Mg₆GeO₈ in Fm3̄m, No. 225 (-1.5% (001) biaxial strain) was studied in PET-OMAD-S (machine-learned potential), where its mean κ_lat (T = 300 K) equals 16.29 W/m-K, its lattice thermal conductivity perpendicular to the c axis at 300 K equals 16.87 W/m-K, its c-axis κ_lat at 300 K equals 15.14 W/m-K and its isotopically pure lattice thermal conductivity κ_pure at 300 K, averaged over x, y and z equals 16.81 W/m-K.

Within DFT (PBEsol), anatase TiO2 in I41/amd is found to have a mean κ_lat (T = 300 K) of 9.997 W/m-K, a lattice thermal conductivity perpendicular to the c axis at 300 K of 11.86 W/m-K and an isotopically pure lattice thermal conductivity κ_pure at 300 K, averaged over x, y and z of 10.03 W/m-K. Measurements on TiO2 (I41/amd) find a thermal conductivity of 13.9 W/(m K) (film, 345 nm, in the basal plane, 295 K, beam-offset time-domain thermoreflectance). Measurements on TiO2 (anatase, I41/amd) find a thermal conductivity of 5.7 W/(m K) (300 nm polycrystalline sputtered film, through-thickness, electrical conductivity below 3 S/m, pulsed light heating thermoreflectance).

Within DFT (PBEsol), Sn₂GeSiO₈ in Imm2, No. 44 (remark: doubtful) is found to have a mean κ_lat (T = 300 K) of 7.646 W/m-K and an isotopically pure lattice thermal conductivity κ_pure at 300 K, averaged over x, y and z of 7.739 W/m-K.

Ba₄Bi₂O in I4mm, No. 107 was studied in PET-OMat-S+D3(BJ) (machine-learned potential), where its mean κ_lat (T = 300 K) equals 1.099 W/m-K, its lattice thermal conductivity perpendicular to the c axis at 300 K equals 1.319 W/m-K, its c-axis κ_lat at 300 K equals 0.659 W/m-K and its isotopically pure lattice thermal conductivity κ_pure at 300 K, averaged over x, y and z equals 1.100 W/m-K.

AlGaN₂ in P4/mmm, No. 123 (superlattice period 1 + 1) was studied in r2SCAN meta-GGA, where its mean κ_lat (T = 300 K) equals 28.75 W/m-K, its lattice thermal conductivity perpendicular to the c axis at 300 K equals 30.33 W/m-K, its c-axis κ_lat at 300 K equals 25.58 W/m-K and its isotopically pure lattice thermal conductivity κ_pure at 300 K, averaged over x, y and z equals 28.96 W/m-K.

2H-SiC in P63mc (+1.6% uniaxial strain along [1-100]) was studied in PET-OMat-S (machine-learned potential), where its mean κ_lat (T = 300 K) equals 374.2 W/m-K, its lattice thermal conductivity perpendicular to the c axis at 300 K equals 401.0 W/m-K, its c-axis κ_lat at 300 K equals 320.8 W/m-K and its isotopically pure lattice thermal conductivity κ_pure at 300 K, averaged over x, y and z equals 415.2 W/m-K. When unstrained SiC (4H, P63mc) is measured, the thermal conductivity is 345 W/(m K) (single crystal, along c, 300 K, semi-insulating). When unstrained SiC (hexagonal α, P63mc) is measured, the thermal conductivity is 490 W/(m K) (single crystal, in the basal plane, 298 K). When unstrained SiC (phase not stated) is measured, the thermal conductivity is 4.9 W/(cm K) (approximate).

Within DFT (PBEsol), antifluorite Na2Se in Fm-3m is found to have a mean κ_lat (T = 300 K) of 4.545 W/m-K and an isotopically pure lattice thermal conductivity κ_pure at 300 K, averaged over x, y and z of 4.596 W/m-K.

Within r2SCAN meta-GGA, MgZn₂O₃ in I4̄m2, No. 119 is found to have a mean κ_lat (T = 300 K) of 32.50 W/m-K, a lattice thermal conductivity perpendicular to the c axis at 300 K of 36.40 W/m-K and an isotopically pure lattice thermal conductivity κ_pure at 300 K, averaged over x, y and z of 35.18 W/m-K.

zincblende SiGe (uniaxial strain ε = +1.5% along [110]) was studied in PET-OMat-S (machine-learned potential), where its mean κ_lat (T = 300 K) equals 106.0 W/m-K and its isotopically pure lattice thermal conductivity κ_pure at 300 K, averaged over x, y and z equals 149.1 W/m-K.

Mg5ZnO6 in R32 was studied in PET-OMat-S (machine-learned potential), where its mean κ_lat (T = 300 K) equals 20.54 W/m-K, its lattice thermal conductivity perpendicular to the c axis at 300 K equals 14.97 W/m-K, its c-axis κ_lat at 300 K equals 31.67 W/m-K and its isotopically pure lattice thermal conductivity κ_pure at 300 K, averaged over x, y and z equals 21.14 W/m-K.

Within PET-OMat-S+D3(BJ) (machine-learned potential), CdZn₂Se₃ in P3m1, No. 156 is found to have a mean κ_lat (T = 300 K) of 4.306 W/m-K, a lattice thermal conductivity perpendicular to the c axis at 300 K of 4.585 W/m-K, a c-axis κ_lat at 300 K of 3.748 W/m-K and an isotopically pure lattice thermal conductivity κ_pure at 300 K, averaged over x, y and z of 4.405 W/m-K.

AlB₂As₃ in I4̄m2, No. 119 (at p = 5 GPa) was studied in PET-OMat-S (machine-learned potential), where its mean κ_lat (T = 300 K) equals 92.69 W/m-K, its lattice thermal conductivity perpendicular to the c axis at 300 K equals 110.4 W/m-K, its c-axis κ_lat at 300 K equals 57.26 W/m-K and its isotopically pure lattice thermal conductivity κ_pure at 300 K, averaged over x, y and z equals 94.26 W/m-K.